PBEsol predicts that NbTi3C4 (Pmmm, no. 47) (biaxially strained by -1.2% in the (001) plane) has a lattice constant a of 3.034 angstrom, a cell length b of 4.284 angstrom, a lattice parameter c of 6.175 angstrom, a mass density of 5.886 g/cc, a mean nearest-neighbour distance of 2.142 angstrom and a d_min(Ti–first shell) of 2.142 angstrom.

RPBE predicts that a sheet of HfSnSe2Te2 (-3% biaxial strain in its plane) has a density of states within about 0.2 eV of the Fermi energy of 0.248 states/eV per atom.

PBE gives Hf5TaCN5 (P3m1) (at 8 GPa) a density of states within about 0.4 eV of the Fermi energy of 0.284 states/eV per atom.

LDA predicts that Ge2SnMgO4 (P4mm, no. 99) (at p = 1.5 GPa) has a mean atomic volume of 14 Å³/atom.

PBE gives YSi3 (Pm-3m, no. 221) (at p = 10 GPa) a mean atomic volume of 16 Å³/atom.

PBE gives BaHfGe2Cl (Cc) (-1.2% uniaxial strain along [100]) a density of states within about 0.2 eV of the Fermi energy of 0.418 states/eV per atom, an energy difference ΔE with respect to the unstrained lattice of 0.703 meV per atom and a tension-positive uniaxial stress of -0.567 GPa.

PET-OMat-S (machine-learned potential) predicts that YNi2Si2 (I4/mmm, no. 139) (uniaxially strained by -1% along [001]) has a mean atomic volume of 15 Å³/atom. In the lab, unstrained YNi2Si2 (I4/mmm) shows a volume of 14.97 Å³/atom (diffraction).

PBEsol gives Ru2FeSn (Fm-3m) (-1.2% biaxial strain in the (001) plane) a mass density of 10.88 g/cc, a mean nearest-neighbour distance of 2.654 angstrom, a d_min(Ru–first shell) of 2.654 angstrom, a d_max from Ru to its first coordination shell of 2.654 angstrom and a lattice strain perpendicular to the (001) planes of 1.401 %.

PBEsol predicts that AgLi3H8N4 (I-4) (-1.5% biaxial strain in the (001) plane) has a theoretical direct gap Eg,dir of 2.125 eV.

PBEsol gives Ge5Si9 (R3m, no. 160) (biaxially strained by -1.5% in the (0001) plane) an energy difference ΔE with respect to the unstrained lattice of 6.398 meV per atom and an average in-plane stress (tensile positive) of -3.250 GPa.

PBE+D3(BJ) gives Al3Cu (I4/mmm, no. 139) a Fermi-level density of states of 0.334 states/eV per atom and an average Fermi velocity of 12.83 10⁵ m/s.

SCAN predicts that Hf2NbTi3C6 (C2/m, no. 12) (biaxially strained by -3.6% in the (001) plane) has a density of states within about 0.4 eV of the Fermi energy of 0.187 states/eV per atom.

r2SCAN+D3(BJ) predicts that 1T-TiSe2 (P-3m1, no. 164) (at p = 3 GPa) has a volumetric change of -6.566 %.

PBE gives Mn3NiCu2Al6 (P2/m) (at 4.5 GPa) a density of states within about 0.4 eV of the Fermi energy of 0.457 states/eV per atom, a spin polarization near the Fermi level of -20.44 % and a maximum local spin moment of 2.062 Bohr magnetons.

PET-MAD-S 1.6+D3(BJ) (machine-learned potential) gives SnGeSi2O8 (Cmmm, no. 65) a ΔE relative to the Immm configuration of -4.652 meV per atom.

PBE gives a 2D sheet of MgSnS2 (ε = +4% along the shortest lattice translation, zero transverse strain) an energy difference ΔE with respect to the unstrained lattice of 8.902 meV per atom and a σ2D (uniaxial, tensile positive) of 2.134 N/m.

PBE predicts that In2GaAs3 (P6_3mc, no. 186) has a mean atomic volume of 28 Å³/atom.

RPBE predicts that Pb3GeSn2 (Imm2, no. 44) has a density of states within about 0.2 eV of the Fermi energy of 0.213 states/eV per atom.

HSE06@PBE predicts that HfZrO4 (P-4m2, no. 115) (biaxially strained by -2% in the (001) plane) has a theoretical Eg of 6.3 eV.

PBE predicts that LiScSTe (Pmm2, no. 25) has a bulk elastic modulus of 50 GPa.

WC gives C54 TiSi2 (Fddd, no. 70) (biaxially strained by +2.25% in the (001) plane) a mean atomic volume of 14 Å³/atom. When unstrained TiSi2 (Fddd) is measured, the volume is 14.14 Å³/atom (diffraction).

LDA predicts that Cd3S2Se (Cm, no. 8) (biaxially strained by -0.75% in the (100) plane) has a mean atomic volume of 25 Å³/atom.

PBE gives LaMn2Ge2 (I4/mmm) (+1.12% shear strain between [001] and [100]) a net magnetic moment μ of 0.8 μ_B/atom. In experiments on LaMn2Ge2 (I4/mmm), the net moment is 0.624 μB/atom (roughly, the net moment of a noncollinear order, at 10 K, by SQUID magnetometry, on a single crystal).

HSE06 gives Sc5GaN6 (P4/mmm, no. 123) a theoretical direct gap Eg,dir of 1.070 eV.

PET-MAD-S 1.6 (machine-learned potential) predicts that TlSe-type TlInTe2 has a mean atomic volume of 34 Å³/atom. In experiments on it, the volume is 32.28 Å³/atom (diffraction).

PBE predicts that HfZr3Si4 (Pm) has a density of states within about 0.2 eV of the Fermi energy of 0.244 states/eV per atom.

PBEsol gives NiPtF6 (R-3, no. 148) a lattice constant a of 4.909 angstrom, a lattice parameter c of 13.57 angstrom, a mass density of 6.468 g/cc and a mean nearest-neighbour distance of 1.955 angstrom. When NiPtF6 (R-3) is measured, a = 4.94, c = 13.69 Å (LiSbF6 type, powder) and the density is 6.35 g/cm³ (LiSbF6 type, powder).

PBEsol gives fluorite-type SiO2 (Fm-3m, no. 225) (remark: without LO-TO splitting) a highest phonon wavenumber at q = 0 (without LO–TO splitting) of 608 cm⁻¹. In the lab, SiO2 (rutile (stishovite), P42/mnm) shows a highest zone-centre phonon of 967 cm⁻¹ (Raman scattering).

PBE+D3(BJ) predicts that Ga4Te2SeS (P3m1, no. 156) has a G_VRH of 18.00 GPa, a modulus of elasticity (Hill average) of 45.05 GPa, an elastic modulus C11 of 81.95 GPa, an elastic modulus C12 of 20.50 GPa and an elastic modulus C13 of 12.43 GPa.

PBE gives Si3Ge3N8 (C2) a conduction-band effective mass of 0.34 mₑ.

PBEsol gives NiAl7 (I4/mmm, no. 139) (under biaxial strain of +3.6% in the (001) plane, other dimensions fixed) a density of states within about 0.2 eV of the Fermi energy of 0.334 states/eV per atom and an average in-plane stress (tensile positive) of 7.493 GPa.

LDA gives ScSbSe2Te (R3m, no. 160) a theoretical direct gap Eg,dir of 1.135 eV.